{"formula": "Ni2InGa2", "case": "(10-10) film, about 11 Å thick (on the ordered crystal's own axes)", "xc": "HSE06 hybrid DFT", "work function [eV]": 4.7}
{"formula": "LuNaCs2At6", "sg": "Fm-3m, no. 225", "xc": "r2SCAN meta-GGA", "lattice constant a [Å]": 12.52}
{"formula": "InIr2Sc", "sg": "P4/mmm, no. 123", "xc": "SOGGA11", "density of states within about 0.4 eV of the Fermi level [states/eV per atom]": 0.231}
{"formula": "CuSr", "sg": "Pnma, no. 62", "case": "neutral V_Cu center (site 1 of 2), 32-atom supercell, Cu-rich conditions", "xc": "DFT (PBEsol)", "formation energy [eV]": 0.3}
{"formula": "CoRe2O8", "sg": "P-3m1", "case": "sheet, 1 layer", "xc": "rev-vdW-DF2", "formation energy [eV/atom]": -1.4}
{"formula": "ZnO2", "sg": "Pa-3, no. 205", "case": "In_Zn center, 1-in-16 replacement", "xc": "r2SCAN meta-GGA", "substitution energy [eV]": -0.1}
{"formula": "MgCd3SeTe3", "sg": "R3m", "xc": "HSEsol", "theoretical widest gap near the Fermi level [eV]": 1.501, "theoretical gap between filled and empty levels [eV]": 1.501}
{"formula": "LaMg2As2(11-20) surface", "sg": "P-3m1, no. 164", "case": "film 10.9 angstroms in thickness", "xc": "r2SCAN+SOC", "work function [eV]": 2.9}
{"formula": "Cd5SSe3Te(11-20) surface", "sg": "R3m, no. 160", "case": "film 6.5 angstroms in thickness", "xc": "PBEsol+D3", "theoretical band gap [eV]": 1.6}
{"formula": "ordered Ba0.75Ca0.25Te", "sg": "P2/c, no. 13", "xc": "HSE06 hybrid DFT", "lattice constant a [Å]": 8.438, "lattice constant b [Å]": 9.754, "lattice constant c [Å]": 8.433, "β of the conventional cell [°]": 109.5}
{"formula": "CuSc2S(110) surface", "sg": "Cmcm, no. 63", "case": "film 10.5 angstroms in thickness", "xc": "r2SCAN+D3(BJ)-ATM", "surface energy [J/m2]": 1.7}
{"formula": "Au2Ni4Si7", "case": "thin (001)-oriented layer, around 8 Å in thickness", "xc": "DFT-LDA", "theoretical band gap [eV]": 0.0}
{"formula": "InAlTe3", "sg": "Cc", "case": "(010) surface, 19.3 Å film", "xc": "N12-SX", "theoretical smallest direct gap [eV]": 1.882}
{"formula": "OsCsNO3(010) surface", "sg": "Pnma, no. 62", "case": "film 10.9 angstroms in thickness", "xc": "r2SCAN meta-GGA", "surface energy [J/m2]": 0.2}
{"formula": "InV4C2Sb(11-20) surface", "sg": "P-6m2, no. 187", "case": "film 7.7 angstroms in thickness", "xc": "r2SCAN meta-GGA", "mean distance to the nearest neighbour [Å]": 2.184, "distance between the film's outermost nuclei [Å]": 7.412, "shortest distance between two atoms [Å]": 1.922}
{"formula": "Y3NiCu2Al3", "sg": "P31m", "case": "neutral Cu interstitial, 27-atom cell, from the pure elements", "xc": "r2SCAN meta-GGA", "formation energy [eV]": 1.5}
{"formula": "GaNi4Ta(100) surface", "sg": "C2/m, no. 12", "case": "film 4.2 angstroms in thickness", "xc": "HISS", "remark": "doubtful: the k-mesh, or the interpolation on it, may be too coarse", "work function [eV]": 4.5}
{"formula": "SnScSr", "sg": "P4/nmm, no. 129", "xc": "PET-OMAD-S (machine-learned potential)", "shear modulus (Hill average) [GPa]": 22.07, "Young's modulus (Hill average) [GPa]": 56.08, "elastic constant C11 [GPa]": 68.19, "elastic constant C12 [GPa]": 24.09, "elastic constant C13 [GPa]": 29.90, "elastic constant C33 [GPa]": 62.44}
{"formula": "hexagonal GeO2(10-11) surface", "case": "film 13.8 angstroms in thickness", "xc": "AM05", "ionization energy [eV]": 7.4}
{"formula": "AuPd2Sc5", "sg": "I4/mcm, no. 140", "case": "neutral Sc_Au center, 32-atom supercell, elemental reference states", "xc": "DFT (PBEsol)", "formation energy [eV]": 2.3}
{"formula": "TiZrHfS3Se3", "sg": "R3, no. 146", "xc": "rev-vdW-DF2", "formation energy [eV/atom]": -1.5}
{"formula": "SrCaMgPAs", "sg": "Cmc21", "case": "neutral Ca vacancy, 60-atom cell, from the pure elements", "xc": "rev-vdW-DF2", "remark": "doubtful: it includes the strain energy of another functional's geometry", "formation energy [eV]": 4.2}
{"formula": "Pt5PdZn4", "sg": "P4/mmm", "xc": "PET-OMat-S (machine-learned potential)", "elastic constant C44 [GPa]": 74.89, "Poisson's ratio (Hill average)": 0.346, "longitudinal speed of sound in a polycrystal [km/s]": 4.131, "transverse speed of sound in a polycrystal [km/s]": 2.005, "elastic Debye temperature [K]": 273.2}
{"formula": "Mg2Sr3", "sg": "P4/mmm, no. 123", "xc": "AM05", "formation energy [eV/atom]": -0.1}
{"formula": "Co7Ni2", "sg": "P-31m", "case": "(10-11) surface, 9.4 Å film", "xc": "DFT (PBEsol)", "surface energy [J/m2]": 3.0}
{"formula": "L10 AuCu", "sg": "P4/mmm", "xc": "r2SCAN meta-GGA", "lattice constant a [Å]": 2.837, "lattice constant c [Å]": 3.608, "density [g/cm³]": 14.90, "mean distance to the nearest neighbour [Å]": 2.698, "shortest distance between two atoms [Å]": 2.698, "experiment": "a = 2.8, c = 3.67 Å (diffraction); AuCu (tetra-auricupride, P4/mmm): density 15.03 g/cm³"}
{"formula": "Ba2Ir3AgSn4", "sg": "C222", "case": "Al substituting for Sn (site 1 of 3), 1 in 12", "xc": "HSE06 hybrid DFT", "substitution energy [eV]": -0.1}
{"formula": "ordered Sn0.25Ge0.75(110) surface", "sg": "I-42d, no. 122", "case": "4.2 Å film with H-terminated surfaces", "xc": "r2SCAN meta-GGA", "ionization energy [eV]": 5.0}
{"formula": "Ni2KTeSe", "sg": "Cmcm, no. 63", "xc": "DFT (PBEsol)", "density of states within about 0.4 eV of the Fermi level [states/eV per atom]": 0.872, "highest zone-centre vibration of the computed cell [cm⁻¹]": 244.9}
{"formula": "Ni2PtLa", "sg": "C2/m, no. 12", "xc": "SG4", "density of states within about 0.4 eV of the Fermi level [states/eV per atom]": 0.886}
{"formula": "ordered Sn0.1875Ge0.8125", "sg": "Cm, no. 8", "case": "neutral V_Ge center (site 6 of 13), 48-atom supercell, Ge-rich conditions", "xc": "revTPSS", "remark": "doubtful: it includes the strain energy of another functional's geometry", "formation energy [eV]": 1.5}
{"formula": "Ag2Pd(001) surface", "sg": "Pnma, no. 62", "case": "film 18.1 angstroms in thickness", "xc": "r2SCAN meta-GGA", "work function [eV]": 4.6}